Calculated properties

formula, space group, case, method, volume [Å³ per atom], experiment
Mg(ClO3)2·2H2O, P21/c, -, r2SCAN+rVV10, 10.7, -
MgCuAl3, Pnma, -, r2SCAN+rVV10, 16.7, -
CeRh2As2, P4/nmm, -, DFT-r2SCAN, 18.3, -
TaW3, Fm-3m, -, DFT-r2SCAN, 16.3, -
LaMoO4, C2/c, -, DFT-r2SCAN, 13.8, -
Cu2Hg3S4, C2/c, -, DFT-r2SCAN, 21.6, -
Y3InS6, Cmc21, -, r2SCAN+rVV10, 23.4, -
Ag2HgSnSe4, I-42m, -, r2SCAN+rVV10, 27.7, Ag2HgSnSe4 (Pmn21): volume 27.13 Å³/atom (diffraction)
LiTbCu2P2, P-3m1, -, DFT-r2SCAN, 15.0, -
RbInTe, Cmcm, -, rev-vdW-DF2, 39.6, -
Hf16C5N3, R-3m, -, DFT-r2SCAN, 16.0, -
AlGeO3, P-31m, -, DFT-HSE06, 11.6, -
SmThN2, R-3m, -, DFT-r2SCAN, 16.8, -
AgCd2InS4, Pmn21, -, HSE06+D3, 24.1, -
wurtzite-derived Mg2PN3, -, -, DFT-r2SCAN, 10.8, volume 10.87 Å³/atom (diffraction)
Tc4Fe3Ga2, P-1, no spin, DFT-r2SCAN, 12.8, -
Ba2LaNbO6, C2/m, -, r2SCAN+rVV10, 16.0, "volume 15.61 Å³/atom (300 K, diffraction)"
Nb24Si48C, C222, no spin, DFT-r2SCAN, 14.4, -
Ga7Re(BF4)8, P1, -, DFT-r2SCAN, 14.3, -
ordered Hf0.5Ti1.5P, I4mm, -, DFT-r2SCAN, 15.4, -
NdVO4, I41/amd, -, DFT-HSE06, 14.5, volume 14.39 Å³/atom (diffraction)
Sr6CdHf(BO3)6, R-3, -, DFT-r2SCAN, 12.6, -
MgHfO3, I4/mcm, -, DFT-HSE06, 12.2, -
TaCo2B4, Immm, -, DFT-r2SCAN, 8.3, -